First-principles data

* Ir1 Ni1 Si1 in P6̄2m: PBEsol density of states within about 0.4 eV of the Fermi level 0.528 states/eV per atom
* Al1 O4 P1 in P2₁: SevenNet-l3i5 (machine-learned potential) energy of formation -2.66 eV/atom; vs measured: Al1 O4 P1 (phase not stated): formation enthalpy = -1733.8 kJ/mol (single crystal, 298 K)
* Au1 Li3 S2 in Ibam, (010)-oriented surface, 11.2 Å film: HSE06@PBE calculated smallest direct gap 2.807 eV
* GeSi2 in I-4m2, (100) surface, 3.9 Å film, hydrogen-capped: PBE calculated smallest direct gap 2.081 eV
* S1 Se2 Te2 Zn5 in R3m, (112̄0)-oriented surface, 6.1 Å film: PBEsol surface energy 0.35 J/m2
* NiAs-type MgTe in P6₃/mmc, point defect Teᵢ×, 48-atom cell, Mg-rich: PBE+D3 (remark: doubtful: it includes the strain energy of another functional's geometry) defect formation energy 3.63 eV
* TaWSSe3 in P3m1, P substituting for S, 1 in 4: r2SCAN density of states within about 0.4 eV of the Fermi level 0.368 states/eV per atom
* Al2 Ga3 N5 in I4̄m2, point defect Zn_Al, 25% Zn: HSE06 calculated widest gap near the Fermi level 3.082 eV, calculated gap between filled and empty levels 0.000 eV, net spin moment of the cell 0.981 μB, largest spin moment on one atom 0.152 μB; vs measured: Al0.4Ga0.6N (alloy, wurtzite, P63mc): band gap = 4.22 eV (film, 295 K, optical transmission)
* Cu3 Ni1, slab model of the (111) surface, about 8 Å thick, with Pt for the outermost Cu: PBE spin polarisation near the Fermi level -28.74 %, largest spin moment on one atom 0.307 μB
* O8 Pb1 Sn2 Zr1 in Cmm2: PBEsol mean electron mass 0.26 m_e
* Bi1 Cl1 Te1 in P6₃mc, two-dimensional (2D) nanosheet, 3 layers: PBE+D3(BJ) mean distance to the nearest neighbour 2.970 Å, height between the outermost atoms 15.94 Å, mean spacing of the layers 6.271 Å
* Si2 Sn1 in Cm: PBEsol lattice constant a 17.89 Å, lattice constant b 4.101 Å, lattice constant c 8.207 Å, density 3.965 g/cm³, mean distance to the nearest neighbour 2.426 Å, β of the conventional cell 103.3 °